DFT results

1. Rh₂Be (space group I4/mmm): r2SCAN meta-GGA formation energy per atom -0.37 eV/atom
2. LiRh₃B (space group Pm3̄m): r2SCAN meta-GGA crystal density 8.21 g/cc, signed distance to the hull of all other phases (positive above) 233 meV/atom, electronic DOS g(E_F) 0.88 per eV per atom
3. LiCuF₂ (space group R3̄m): a learned potential, on a structure that the potential relaxed and DFT didn't volume after relaxation with a machine-learning interatomic potential instead of DFT 10.57 A^3/atom, E_f (MLIP energy and geometry, not DFT-relaxed) -2.233 eV/atom, energy relative to competing phases from a machine-learning potential, on a geometry optimized with the potential but not with DFT 68 meV/atom
4. K₂MnTe₂ (space group Ibam): r2SCAN+rVV10 crystal density 3.64 g/cc, signed distance to the hull of all other phases (positive above) -37 meV/atom, energy of cohesion 3.14 eV/atom
5. YAu₆In (space group P4/mmm): GGA-PBE formation energy per atom -0.39 eV/atom
6. SrCo₂ThO₆ (space group P1): time-dependent LDA main EELS peak energy (TDDFT) 31.5 eV
7. PbCoO(PO₄) (space group C2/c): r2SCAN+U formation energy per atom -1.89 eV/atom
8. La₂SbH₃ (space group P3̄m1): r2SCANh average volume per atom 18.5 A^3/atom
9. Na₃MnGaO₃F₂ (space group P3m1): r2SCAN+U maximum local magnetic moment 3.89 Bohr magnetons, volume magnetization μ_0M 0.00 T, lowest energy among non-FM spin configurations, referenced to FM -212 meV per magnetic atom
10. half-Heusler yttrium platinum antimonide, start: r²SCAN: G0W0 from r2SCAN minimum over k of E_c(k) − E_v(k) in r2SCAN-based G0W0 0.61 eV, r2SCAN-based G0W0 direct–fundamental gap difference 0.00 eV [lab value: band gap 0.16 eV (high-temperature resistivity)]
11. BaCa₂BN₃ (space group P4/mmm): r2SCAN meta-GGA average volume per atom 17.6 A^3/atom
12. Sc₃Ni₇Si₅ (space group Fmm2): r2SCAN meta-GGA incompressibility 157 GPa
13. Ba3Lu4O9 (space group R3): r2SCAN, at 300 K with vibrations r2SCAN volume at 300 K including vibrational effects 16.33 A^3/atom [lab value: volume 16.24 Å³/atom (diffraction)]
14. LuAgSi (space group P-62m): r2SCAN meta-GGA average volume per atom 18.9 A^3/atom
15. LaTa₈N (space group P4/nmm): r2SCAN meta-GGA magnetization M 0.00 μB per atom
16. Hf₃Ni₂Sn₃ (space group Cmcm): GGA-PBE magnetization M 0.00 μB per atom
17. lithium fluorosulfonate (space group P1): r2SCAN meta-GGA magnetization M 0.00 μB per atom
18. ZrSiO (space group P4/nmm): GGA-PBE formation energy per atom -1.78 eV/atom
19. KSi2BO6 (space group P1): GGA-PBEsol crystal density 2.69 g/cc
20. (C₃H₁₀N)(BF₄) (space group P2₁/m): r2SCAN+rVV10 average volume per atom 8.3 A^3/atom [lab value: volume 8.81 Å³/atom (100 K, diffraction)]
21. BaSm₂PtO₅ (space group P4/mbm): PET-OMat corrected by r2SCAN magnitude of the mean linear thermal expansion coefficient from 300 to 1200 K 12.8 ppm/K, thermal expansion anisotropy (α_max − α_min along the cell axes) from 300 K to 1200 K in MD with a DFT-corrected potential 10.5 ppm/K
22. Eu₃Be₃AsP₂ (space group P6̄2m): r2SCAN+rVV10 maximum local magnetic moment 6.89 Bohr magnetons, volume magnetization μ_0M 1.62 T, abs((N_↑ − N_↓)/(N_↑ + N_↓)) at E_F 14 %, lowest energy among non-FM spin configurations, referenced to FM 21 meV per magnetic atom
23. diiron carbide (space group Pnnm): GGA-PBE formation energy per atom 0.04 eV/atom [lab value: Fe2C (phase not stated): formation enthalpy 20.6 kJ/mol, or 0.0712 eV/atom (298 K)]
24. NaFe₃O₅ (space group C2/m): r2SCAN+rVV10 average volume per atom 10.7 A^3/atom